DFT results

| Compound | Symmetry | System | Theory | Remark | Result | measured |
|---|---|---|---|---|---|---|
| PdAl | P213 | gallium-on-aluminum substitution (Ga(Al)), 1 out of 16 | HSE | - | density of states within about 0.4 eV of the Fermi level 0.233 states/eV per atom | - |
| TaRu2Rh | P4/mmm | neutral Rh-on-Ru antisite, 32-atom cell | r²SCAN | - | density of states within about 0.4 eV of the Fermi level 0.880 states/eV per atom | - |
| caesium metaphosphate | Pnma | neutral cesium monovacancy (V(Cs)), 40 atoms per supercell | DD-RSH-CAM | - | theoretical widest gap near the Fermi level 6.782 eV; theoretical gap between filled and empty levels 1.383 eV; net spin moment of the cell 1 μB; largest spin moment on one atom 0.428 μB | - |
| Hf3ZrNi4Au2 | Amm2 | - | r²SCAN | - | formation energy -0.6 eV per atom | - |
| Co2Ni7 | P-31m | (11-20) surface plane, slab thickness = 8.5 Å | r²SCAN | - | mean distance to the nearest neighbour 2.400 Å; distance between the film's outermost nuclei 7.605 Å; shortest distance between two atoms 2.379 Å | - |
| Y3Pt2Au3 | P31m | Gd substituting for Y, 1 in 9 | GGA-PBEsol | - | density of states within about 0.4 eV of the Fermi level 0.578 states/eV per atom; spin polarisation near the Fermi level -1.78 %; net spin moment of the cell 7.099 μB; largest spin moment on one atom 6.962 μB | - |
| LiScI4 | C2/m | selenium-on-iodine substitution (Se(I)) (next to 1 Li and 2 Sc), 1 out of 24 | HSE06+D3(BJ) | doubtful: it includes the strain energy of another functional's geometry | substitution energy 2.2 eV | - |
| Nb5Ge | Cmmm | (010) surface plane, slab thickness = 20.3 Å | r2SCAN+SOC | - | work function 4.9 eV | - |
| CsAgSe4 | P212121 | neutral selenium monovacancy (V(Se)) (next to 1 Ag and 1 Se), 24-atom supercell, elemental reference states | LDA | doubtful: it includes the strain energy of another functional's geometry | formation energy 0.8 eV | - |
| ScMnFe4 | F-43m | - | GGA-PBEsol | - | density of states within about 0.4 eV of the Fermi level 1.051 states/eV per atom; spin polarisation near the Fermi level 29.79 %; largest spin moment on one atom 3.224 μB | - |
| La3NdS4F4 | I4mm | - | GGA-PBEsol | - | volume 18 Å³ per atom | - |
| diindium sulfide | R-3m | lead-on-indium substitution (Pb(In)) (3-fold site), 1 out of 16 | MS0 | doubtful: it includes the strain energy of another functional's geometry | substitution energy 0.5 eV | - |
| SrPt2GaAl | I-4m2 | cobalt-on-platinum substitution (Co(Pt)), 1 out of 10 | SevenNet-l3i5 (machine-learned potential) | - | substitution energy 1.9 eV | - |
| Ge2SSe3 | Cm | arsenic-on-selenium substitution (As(Se)) (site 3 of 3), As doping level: 5.56% | r2SCAN+D3(BJ) | - | lattice constant a 10.97 Å; lattice constant b 6.064 Å; lattice constant c 6.094 Å; mean distance from the doped site to its 2 nearest neighbours 2.431 Å; change in volume per atom -0.456 % | - |
| Zn3Sn5O8 | P4mm | - | rVV10 | - | electron effective mass 0.85 electron masses | - |
| Y10Sn3As3 | P-62m | neutral tin-on-arsenic antisite defect (Sn(As)), 32 atoms per supercell | SOGGA11 | - | density of states within about 0.4 eV of the Fermi level 0.711 states/eV per atom | - |
| InGa2AsSb2 | Imm2 | (010) surface plane, slab thickness = 12.9 Å | HSE | - | theoretical smallest direct gap 1.243 eV | - |
| cobalt monoboride | Pnma | - | PBEsol+SOC | - | density of states within about 0.2 eV of the Fermi level 0.194 states/eV per atom | - |
| V2Mo2Ge3Si5 | Amm2 | iron-on-vanadium substitution (Fe(V)) (next to 3 Ge and 7 Si), 1 out of 6 | rev-vdW-DF2 | - | density of states within about 0.4 eV of the Fermi level 0.351 states/eV per atom | - |
| NbMoO4 | I-4m2 | neutral oxygen monovacancy (V(O)) (next to 1 Mo and 2 Nb), 30 atoms per supercell | HSE | - | density of states within about 0.4 eV of the Fermi level 0.170 states/eV per atom | - |
| Mg3Cd3Zn2O8 | Amm2 | neutral zinc monovacancy (V(Zn)), 32 atoms per supercell | LC-ωPBE | - | net spin moment of the cell 2 μB | - |
| CaTlTeI | R3m | nanosheet, thickness 1 layer | HISS | doubtful | ionization energy 6.7 eV | - |
| Pb6Se5Te | Pmmm | neutral lead monovacancy (V(Pb)) (site 4 of 4), 24-atom supercell, elemental reference states | MACE-MPA-0 (machine-learned potential) | - | formation energy 1.8 eV | - |
| Sc2PtSn | - | (110)-oriented film, ca. 9 Å thick, in the ordered crystal's own setting, outermost Sc sites occupied by Zr | GGA-PBEsol | - | mean distance to the nearest neighbour 2.795 Å; height between the outermost atoms 7.559 Å; distance from a replaced site to the nearest atom of the rest of the film 2.791 Å | - |
| TiMnSb | Pnma | - | r2SCAN+rVV10 | doubtful | volume 18 Å³ per atom | - |
| γ-nickel | - | - | PBEsol+SOC | - | density of states within about 0.4 eV of the Fermi level 1.517 states/eV per atom; largest spin moment on one atom 0.613 μB; largest orbital moment on one atom, in size 0.043 μB | ordered moment 0.62 μB (for Ni, neutron scattering) |
| HfTiZnGa | I-4m2 | (100) surface plane, slab thickness = 4.1 Å | GGA-PBEsol | - | surface energy 1.8 J/m² | - |
| NaSr2RuO6 | P21/c | neutral sodium-on-ruthenium antisite defect (Na(Ru)), 40 atoms per supercell | r²SCAN | doubtful | largest spin moment on one atom 0.733 μB | - |
| Ti4Fe | I4/m | (100) surface plane, slab thickness = 3.5 Å | GGA-PBEsol | - | surface energy 2.3 J/m² | - |
| Hf3NbCN2 | I4mm | (100) surface plane, slab thickness = 9.0 Å | r2SCAN+SOC | - | work function 3.0 eV | - |
| Ni2SeTe2 | P-1 | - | HSE | - | density of states within about 0.2 eV of the Fermi level 0.424 states/eV per atom | - |
| Ru5Rh4Pt | Pm | neutral ruthenium monovacancy (V(Ru)) (site 4 of 5), 40 atoms per supercell | r²SCAN | - | density of states within about 0.4 eV of the Fermi level 1.110 states/eV per atom | - |